Measurements on V2CGe (P63/mmc) find a band gap of 0 eV (MAX phase, a metal, no gap). When MAX-phase V₂CGe is calculated with HSEsol, the calculated band gap is 0.00 eV.
When hafnium incorporated on the aluminum sublattice (Hf(Al)) in B2 RuAl (on 1 of 16 sublattice sites) is calculated with PBEsol, the density of states within about 0.4 eV of the Fermi level is 0.748 states/eV per atom.
When Ba₃HfTi₂O₉ (space group Amm2, #38) is calculated with PBEsol, the mean electronic relative permittivity is 5.377 and the long-wavelength refractive index (mean over directions) is 2.319.
We ran HISS on a thin film exposing the (101) face of SrNi₄Sn₂ (about 8 Å thick, with copper in place of the outermost nickel) and found that its work function is 3.62 eV.
We ran rMS-RPBEl on La₄GeTe₃ (space group Cmmm, #65) and found that its density of states within about 0.4 eV of the Fermi level is 0.450 states/eV per atom.
We ran PBEsol on silicon incorporated on the carbon sublattice (Si(C)) in Hf₃Zr₂CN₄ (space group I4mm, #107) (on 1 of 5 sublattice sites) and found that its substitution energy is 3.82 eV.
When Cs₂AlHF₄ (space group P4/mmm, #123) is calculated with PBEsol, the shear modulus (Hill average) is 15.09 GPa, the Young's modulus (Hill average) is 37.76 GPa, the elastic constant C11 is 48.20 GPa, the elastic constant C12 is 5.93 GPa, the elastic constant C13 is 17.07 GPa and the elastic constant C33 is 54.19 GPa.
We ran HSE06 on a (10-10) film of TaCrAlC (about 8 Å thick (on the ordered crystal's own axes)) and found that its calculated band gap is 0.00 eV.
When the ordered Ba₀.₅Sr₀.₅Te(1 1 0) surface (space group P4/mmm, #123) (6.8 Å thick film) is calculated with HSE06, the calculated band gap is 2.66 eV.
We ran PBEsol+U on platinum incorporated on the zinc sublattice (Pt(Zn)) in ilmenite-type ZnGeO₃ (on 1 of 8 sublattice sites) and found that its net spin moment of the cell is 1.999 μB and its largest spin moment on one atom is 1.305 μB.
We ran MACE-MPA-0 (machine-learned potential) on BaIn₂Ir₄Sn₄ (space group I4̄2m, #121) and found that its bulk modulus is 110 GPa.
We ran PBEsol on phosphorus incorporated on the oxygen sublattice (P(O)) (site 3 of 4) in Ba₂WO₅ (space group Pnma, #62) (on 1 of 20 sublattice sites) (remark: doubtful) and found that its net spin moment of the cell is 0.500 μB and its largest spin moment on one atom is 0.215 μB.
When a neutral Cu interstitial in Mg14CuAl (space group P-6m2) (48-atom cell) is calculated with PBEsol (remark: doubtful), the density of states within about 0.4 eV of the Fermi level is 0.354 states/eV per atom.
When mercury incorporated on the aluminum sublattice (Hg(Al)) in L21 TaCo₂Al (on 1 of 8 sublattice sites) is calculated with PBEsol+DMFT, the largest lasting moment of a d shell in the paramagnet is 0.482 μB and the largest instantaneous moment of a d shell is 1.456 μB.
When a neutral copper vacancy (V(Cu)) in HfPt₆Cu (space group P4/mmm, #123) (32-atom cell, chemical potentials of the pure elements) is calculated with HSE06 (remark: doubtful: it includes the strain energy of another functional's geometry), the defect formation energy is 1.39 eV.
We ran PET-OMAD-S (machine-learned potential) on a neutral Sc-on-Ba antisite (site 2 of 2) in Ba3ScBi2O9 (space group P-3m1) (30-atom cell, from the pure elements) and found that its defect formation energy is 0.48 eV.
In experiments on In3PAs2 (alloy, F-43m), the band gap is 0.7 eV (0 K, transmission edge and photoluminescence). When In₃PAs₂ (space group Imm2, #44) is calculated with HSE06, the calculated band gap is 0.69 eV.
When Sr₂Ca₃Pd₂ (space group P1̄, #2) is calculated with HSE06, the calculated band gap is 0.00 eV.
We ran PBEsol on the pyrite-type SnN₂(0 0 1) surface (12.7 Å thick film) and found that its ionization energy is 4.08 eV.
When the BaCa₂Mg(1 1 0) surface (space group P4/mmm, #123) (11.1 Å thick film) is calculated with WC (remark: doubtful: it includes the strain energy of another functional's geometry), the surface energy is 0.46 J/m2.
We ran r2SCAN+D3(BJ) on ordered GaSe₀.₅S₀.₅ (space group R3m, #160) and found that its mean electron mass is 0.40 m_e.
We ran optPBE-vdW on neutral antisite magnesium on the aluminum sublattice (Mg(Al)) in Mg₃Ag₄Al (space group R3̄m, #166) (32 atoms per supercell) and found that its density of states within about 0.4 eV of the Fermi level is 0.274 states/eV per atom.
We ran r²SCAN on HfSc5Ru4Ni2 (space group I4/mmm) and found that its energy of formation is -0.66 eV/atom.
We ran PBEsol on selenium incorporated on the germanium sublattice (Se(Ge)) (site 2 of 2) in Ag₄CdGe₂S₇ (space group Cc, #9) (on 1 of 4 sublattice sites) and found that its substitution energy is 2.33 eV.
When LiCd₃Ti₄Al₄Ga₄ (space group Fmm2, #42) is calculated with r²SCAN, the density is 5.853 g/cm³, the mean distance to the nearest neighbour is 2.780 Å, the lattice constant a is 7.868 Å, the lattice constant b is 8.172 Å, the lattice constant c is 16.28 Å and the mean distance from Cd to its 12 nearest neighbours is 2.862 Å.
We ran GAM on K2MnI5 (space group I4mm) and found that its largest spin moment on one atom is 4.076 μB.
We ran EAM (force field) on the (100) surface of PtPd4Cu4 (space group I4/mmm) (8.0 Å film) and found that its surface energy is 1.82 J/m2.
We ran HSE06 on silver incorporated on the rhodium sublattice (Ag(Rh)) in BaRh₂In₉ (space group P6/mmm, #191) (on 1 of 4 sublattice sites) and found that its density of states within about 0.4 eV of the Fermi level is 0.314 states/eV per atom.
We ran r2SCAN+rVV10 on the Al₃As₂Sb(0 1 0) surface (space group Pmn2₁, #31) (12.4 Å thick film) and found that its electron affinity is 4.30 eV.
We ran PBEsol on CsAgCdTe₂ (space group I4̄m2, #119) and found that its elastic constant C13 is 15.33 GPa, its elastic constant C33 is 32.39 GPa, its elastic constant C44 is 2.56 GPa, its Poisson's ratio (Hill average) is 0.372, its longitudinal speed of sound in a polycrystal is 2.301 km/s and its transverse speed of sound in a polycrystal is 1.040 km/s.
When a neutral hydrogen interstitial defect (Hᵢ) in AlSi₂O₆ (space group C222, #21) (36 atoms per supercell) is calculated with PBEsol, the density of states within about 0.4 eV of the Fermi level is 0.528 states/eV per atom.
When the Ti₂N(101̄1) surface (space group P3̄1m, #162) (9.7 Å thick film) is calculated with r2SCAN+D3(BJ), the surface energy is 2.88 J/m2.